Ba2PtZn intermetallic (#160); r²SCAN+rVV10; volume per atom 36.7 A^3/atom
Tb2CoGa8 intermetallic (#123); r2SCAN; volume per atom 17.7 A^3/atom
TaTe3 (Cmcm); r²SCAN+rVV10; volume per atom 26.9 A^3/atom
NO3Zr8 (#12); r2SCAN; volume per atom 16.2 A^3/atom
B2CS (#122); r²SCAN+rVV10; volume per atom 8.8 A^3/atom
potassium terbium selenide KTbSe4 (#125); r2SCAN; volume per atom 27.1 A^3/atom
lanthanum nickel silicide La3NiSi3 (#44); r2SCAN; volume per atom 23.6 A^3/atom
RbAu3Ga2 intermetallic (#62); r2SCAN; volume per atom 22.2 A^3/atom [measured: volume 21.82 Å³/atom (293 K, diffraction)]
manganese cobalt germanide Mn3Co4Ge (#166); r2SCAN; volume per atom 11.5 A^3/atom
strontium magnesium arsenide Sr2MgAs2 (#72); r²SCAN+rVV10; volume per atom 28.2 A^3/atom
AgAsGa2Se2 (#119); r²SCAN+rVV10; volume per atom 23.9 A^3/atom
ZrMnSi2 (Immm); PBEsol; volume per atom 14.2 A^3/atom [measured: volume 14.72 Å³/atom (diffraction)]
Ba3Ge2Sb4 (P21/c); r²SCAN+rVV10; volume per atom 36.4 A^3/atom
Zr6PdZn (Pm-3); PBEsol; volume per atom 19.8 A^3/atom
BiIn4Te3 (I4/mmm); r2SCAN; volume per atom 30.2 A^3/atom
chromium niobium oxide Cr2Nb2O11 (#166); r²SCAN+U; volume per atom 14.7 A^3/atom
BaRhSn4 intermetallic (#51); r2SCAN; volume per atom 28.1 A^3/atom
Ir7Pt intermetallic (#225); r²SCAN+rVV10; volume per atom 14.2 A^3/atom
yttrium nickel phosphide YNi4P2 (#136); r2SCAN; volume per atom 12.7 A^3/atom
Co3Ni8 (C2/m); r2SCAN; volume per atom 10.6 A^3/atom
barium chromium oxide BaCr2O4 (#59); r2SCAN; volume per atom 13.4 A^3/atom [measured: volume 13.37 Å³/atom (diffraction)]
Pd5Al6 (P-3m1); r2SCAN; volume per atom 15.0 A^3/atom
platinum scandium oxide PtSc2O4 (#139); r2SCAN; volume per atom 11.7 A^3/atom
sodium manganese chloride NaMn3Cl8 (#12); r²SCANh; volume per atom 24.3 A^3/atom